Al1 Ge1 O5 Y1 [Pbam, #55]
functional: G₀W₀@r2SCAN, before the exciton
calculated Eg (G0W0, no excitonic correction): 6.89 eV

C1 Re2 Si2 Th2 [C2/m, #12]
functional: r2SCAN meta-GGA
cell volume per atom: 19 A^3/atom

α-tetraphosphorus trisulfide
functional: an optimally tuned hybrid (PBE-based)
min. direct gap minus Eg (optimally tuned hybrid DFT): 0.01 eV
tuned fraction of short-range exact exchange: 31.1 %
WF spread Ω for the orbital used to tune the hybrid: 4.39 Å²

Ge1 La4 Ni3 [Pmm2, #25]
functional: r2SCAN meta-GGA
net magnetization: 0.0 Bohr magnetons per atom

(010)-oriented In1 Mg2 Rh3 surface [Cmmm, #65]
functional: RPA, on RPBE's structures
CO adsorption energy (RPA): -1.75 eV

Sc3Ga5O12 [Cm]
functional: r2SCAN meta-GGA
cell volume per atom: 11 A^3/atom

(10-11)-oriented C1 V3 surface [P6322, #182], alt. termination
functional: r2SCAN meta-GGA
surface energy σ: 2.8 J m-2

Ba2 Ni2 Si1 [R-3m, #166]
functional: r2SCAN+rVV10
ρ_calc: 5.32 g/cm3
E_compound − E_competing phases: 21 meV/atom
atomization energy per atom: 4.17 eV atom⁻¹
DOS at the Fermi level: 0.57 per eV per atom

F16 Mn24 O32 Si7 Zr1 [Cm, #8]
functional: r2SCAN+U
formation energy from the elements: -2.7 eV atom⁻¹

(001)-oriented Ag2 Cd1 S1 Se3 Si1 surface [Cm, #8]
functional: HSE06, as a correction to r2SCAN+rVV10
HSE06 ionisation potential (IP): 5.39 eV
HSE06 electron affinity of the most stable surface: 3.79 eV

Co1 Ga35 N36 [P3m1, #156]
functional: r2SCAN meta-GGA
net magnetization: 0.0 Bohr magnetons per atom

aragonite (calcium carbonate)
functional: r2SCAN+rVV10
bulk modulus B: 82 GPa
observed: bulk modulus 64.8 GPa (aragonite, powder, K0' = 4, high-pressure X-ray diffraction)

Ti4V2Ge5 [Ibam]
functional: r2SCAN meta-GGA
shear modulus G: 107 GPa
Young's modulus E: 261 GPa

Bi7 O72 Sb1 V24 [C2, #5]
functional: HSE06 hybrid DFT
calculated band-gap energy: 3.6 eV

Cu2 S1 Sn1 Te2 [Cmc21, #36]
functional: HSE06+D3
calculated band-gap energy: 0.6 eV

Ba8 O32 Ru1 Sr7 [P1, #1], pH: 7
functional: a Pourbaix diagram (r2SCAN, with tabulated energies of ions and oxides)
thermodynamic driving force for aqueous decomposition at pH 7 and a potential of 1.23 V: 0.64 eV atom⁻¹
proportion of atoms other than O and H forming aqueous or gaseous species at 1.23 V and pH 7: 94 %
volume of O-bearing solid corrosion products normalized to the volume of material consumed (pH 7, 1.23 V): 0.0